Calculated properties

At the r2SCAN meta-GGA level, Cs2MgH4 in I4/mmm shows an atomic volume of 19.5 Å³/atom. Experimentally, Cs2MgH4 (Pnma) has a volume of 23.59 Å³/atom (diffraction).
According to HSE06 hybrid DFT, Ti3Fe3Ir3InGa2 in Imm2 has an atomic volume of 13.7 Å³/atom.
At the r2SCAN meta-GGA level, zinc blende scandium nitride shows an atomic volume of 14.5 Å³/atom. As measured, ScN (Fm-3m) has a volume of 11.39 Å³/atom (diffraction).
According to r2SCAN meta-GGA, B3AlP3As in Amm2 has an atomic volume of 14.4 Å³/atom.
According to GAM, Ba3SrPd4Ag2 in C2 has an atomic volume of 29.6 Å³/atom.
At the HSE06 hybrid DFT level, MgRhCu2 in I4/mmm shows an atomic volume of 13.6 Å³/atom.
At the MACE-MPA-0 (machine-learned potential) level, K2PbSnCl6 in R3 shows an atomic volume of 34.0 Å³/atom.
According to DFT (PBEsol), RbK2LaCl6 in R3 (+4.5% uniaxial strain along [0001]) has an atomic volume of 35.8 Å³/atom.
According to DFT (PBEsol), ZrGe5O3 in P31m has an atomic volume of 14.8 Å³/atom.
According to PET-MAD-S 1.6 (machine-learned potential), Ba2Ca3Ge in R-3m has an atomic volume of 39.6 Å³/atom.
According to HISS, La2Ni8PtSi in Immm has an atomic volume of 14.4 Å³/atom.
At the N12 level, MgRh5 in P-62m shows an atomic volume of 14.0 Å³/atom.
At the DFT (PBEsol) level, La7In in Fm-3m (+3% uniaxial strain along [110]) shows an atomic volume of 32.1 Å³/atom.
According to r2SCAN meta-GGA, MgCdTe2 in P-4m2 (at 1.5 GPa) has an atomic volume of 33.3 Å³/atom.
According to PET-MAD-S 1.6 (machine-learned potential), Li2CdF6 in Fm-3m has an atomic volume of 13.1 Å³/atom.
According to HSE06 hybrid DFT, ScAl2N3 in Imm2 has an atomic volume of 11.6 Å³/atom.
At the r2SCAN meta-GGA level, Mn2FeSi in F-43m (remark: not the ground state) shows an atomic volume of 12.0 Å³/atom.
At the DFT (PBEsol) level, MgNi2In in P4/mmm shows an atomic volume of 14.2 Å³/atom.
At the HSE06 hybrid DFT level, BaAuNiGa in R3m shows an atomic volume of 24.0 Å³/atom.
According to r2SCAN meta-GGA, Rh2NiAl3 in P4/mmm has an atomic volume of 12.7 Å³/atom.
According to r2SCAN meta-GGA, Cu2Au2Ag in C2/c (-0.75% biaxial strain in the (001) plane) has an atomic volume of 15.1 Å³/atom.
At the mBEEF level, ZrGeO4 in Cmmm (-1.5% biaxial strain in the (010) plane) shows an atomic volume of 10.8 Å³/atom. Experimentally, unstrained ZrGeO4 (I41/a) has a volume of 10.41 Å³/atom (diffraction).
At the HSE12 level, Nb6CN2 in P312 shows an atomic volume of 13.3 Å³/atom.
According to MACE-MPA-0 (machine-learned potential), InGaAl2AsPSb2 in P1 has an atomic volume of 27.1 Å³/atom.